crystal  space group  system  lab value  theory  result
Li₈CoO₆  P6₃cm, hexagonal  uniaxially strained by -1% along [0001]  -  GGA-PBE  cell parameter a 5.501 Å; c 10.79 Å; ρ_calc 2.471 g/cm^3; mean nearest-neighbour (NN) spacing 1.900 Å; minimum first-shell distance around O 1.750 Å; maximum first-shell O–neighbour separation r_max 2.168 Å
LaYO₃  P3̄m1, trigonal  +1.6% equibiaxial strain in (0001)  -  DFT-LDA  cell parameter a 3.812 Å; c 11.43 Å; ρ_calc 6.370 g/cm^3; mean nearest-neighbour (NN) spacing 2.316 Å; minimum first-shell distance around La 2.305 Å; maximum first-shell La–neighbour separation r_max 2.642 Å
AgInV₂O₆  P4/mmm, tetragonal  under an applied pressure of 8 GPa  -  GGA-PBEsol  cell parameter a 3.715 Å; c 7.456 Å; ρ_calc 6.785 g/cm^3; mean nearest-neighbour (NN) spacing 2.003 Å; minimum first-shell distance around V 1.821 Å; maximum first-shell V–neighbour separation r_max 1.907 Å
SnSi₂O₆  C2, monoclinic  +0.8% equibiaxial strain in (001)  -  GGA-PBEsol  cell parameter a 9.272 Å; lattice constant b 4.909 Å; c 5.670 Å; ρ_calc 3.487 g/cm^3; mean nearest-neighbour (NN) spacing 1.663 Å; minimum first-shell distance around Si 1.624 Å
CdZnW₂O₈  P2, monoclinic  -1% equibiaxial strain in (001)  -  GGA-PBEsol  cell parameter a 4.789 Å; lattice constant b 5.784 Å; c 5.048 Å; ρ_calc 7.998 g/cm^3; mean nearest-neighbour (NN) spacing 1.894 Å; minimum first-shell distance around O 1.798 Å
VWSi4  C2/m  -  -  r²SCAN  cell parameter a 8.395 Å; lattice constant b 3.176 Å; c 6.319 Å; ρ_calc 7.383 g/cm^3; mean nearest-neighbour (NN) spacing 2.560 Å; conventional-cell β 112.1 degrees
19H-SiC  -  +0.75% equibiaxial strain in (112̄0)  unstrained SiC (19H, P3m1): a = 3.08, c = 47.85 Å; unstrained SiC (phase not stated): density 3.2 g/cm³ (fibre)  r²SCAN  cell parameter a 3.093 Å; c 48.20 Å; ρ_calc 3.184 g/cm^3; mean nearest-neighbour (NN) spacing 1.889 Å; minimum first-shell distance around C 1.888 Å; maximum first-shell C–neighbour separation r_max 1.906 Å
Hg₂BrI  I4mm, tetragonal  +3% equibiaxial strain in (110)  -  GGA-PBEsol  cell parameter a 4.781 Å; c 11.77 Å; ρ_calc 7.513 g/cm^3; mean nearest-neighbour (NN) spacing 2.662 Å; minimum first-shell distance around Br 2.625 Å; maximum first-shell Br–neighbour separation r_max 2.625 Å
SnSO₄  Pnma, orthorhombic  -  a = 8.799, b = 5.319, c = 7.115 Å (diffraction, on the paper's own axes), density 4.15 g/cm³  GGA-PBEsol  cell parameter a 8.678 Å; lattice constant b 5.418 Å; c 7.090 Å; ρ_calc 4.279 g/cm^3; mean nearest-neighbour (NN) spacing 1.617 Å
VCoSi  F-43m  -  -  r²SCAN  cell parameter a 5.381 Å; ρ_calc 5.880 g/cm^3; mean nearest-neighbour (NN) spacing 2.330 Å
LuGaSn  Imma  -  -  GGA-PBE  cell parameter a 5.267 Å; lattice constant b 6.693 Å; c 7.933 Å; ρ_calc 8.632 g/cm^3; mean nearest-neighbour (NN) spacing 2.889 Å
Sr2LaTaAs4  C2/m  -  -  GGA-PBE  cell parameter a 14.49 Å; lattice constant b 4.121 Å; c 7.264 Å; ρ_calc 6.187 g/cm^3; mean nearest-neighbour (NN) spacing 2.839 Å; conventional-cell β 100.3 degrees